DFT results

NaH (sodium hydride) [Fm-3m] by optB88-vdW => average volume per atom 13.8 Å³/atom [expt.: volume 14.53 Å³/atom (diffraction)]